First-principles data

LaAl2PBr6 [P2/c, monoclinic] was studied in r2SCAN+rVV10, where its V/N equals 32.5 A^3/atom.

Within r2SCAN, the Ti4Al2N (01-12) surface [P-3m1, trigonal] is found to have a WF of 3.94 eV.

BaMgMoO5 [P21/c] was studied in r2SCAN, where its ΔEf equals -2.67 eV/atom.

Within r2SCAN+U, Co4B6O13 [I-43m, cubic] is found to have a V/N of 9.1 A^3/atom. Experimentally, Co4B6O13 (I-43m) has a volume of 9.11 Å³/atom (diffraction).

Within r2SCAN+rVV10, LaHfSbO5 [P2_1/c, monoclinic] is found to have a ΔEf of -3.07 eV/atom.

Zn2HfO4 [R-3m] was studied in r2SCAN, where its calculated direct gap Eg^dir equals 2.56 eV.

MnAlF7 [Imma] was studied in r2SCAN, where its shear modulus μ equals 35 GPa and its Young modulus equals 84 GPa.

WC-type MoN [P-6m2, hexagonal] was studied in r2SCAN, where its shear modulus μ equals 180.1 GPa and its Young modulus equals 465 GPa. In the lab, MoN (P63mc) shows a shear modulus of 190 GPa (ultrasonic sound velocities).

GeSe [R-3m, rhombohedral] was studied in G0W0@HSE06 with spin-orbit coupling, where its E_inv (G0W0, negative for inverted bands) equals 0.53 eV, its energy margin of the topological classification (G0W0) equals 0.53 eV and its persistent inversion energy in the single-shot GW approximation equals 0.53 eV.

Within the RPA on formation and cohesion (on r2SCAN's orbitals), Hf3AlN [Cmcm, orthorhombic] is found to have a formation energy E_f at the RPA level of -0.95 eV/atom and a RPA cohesive energy of 6.35 eV/atom.

KTiO2 [P41212] was studied in r2SCAN+rVV10, where its net magnetization equals 0.25 μB/atom.

ZnSc2CrO6 [P-1, triclinic] was studied in r2SCAN+U (remark: the magnetic order is undecided), where its highest magnetic moment on any atom equals 1.51 μ_B and its saturation magnetic polarisation Js equals 0.20 T.

Within r2SCAN, Cd3ZnO4 [R-3m] is found to have a V/N of 12.2 A^3/atom.

La2CoNi9 [Immm, orthorhombic] was studied in r2SCAN, where its highest magnetic moment on any atom equals 1.86 μ_B, its saturation magnetic polarisation Js equals 0.32 T, its magnitude of the spin polarization at the Fermi level equals 55 % and its ferromagnetic stabilization energy relative to the lowest competing magnetic order equals 131 meV per magnetic atom.

Within r2SCAN+rVV10, Al2ZrS5 [P3m1, trigonal] is found to have a calculated band-gap energy of 1.27 eV.

Within r2SCAN+rVV10, Ge2S3F2 [R3c, rhombohedral] is found to have a ΔEf of -1.13 eV/atom.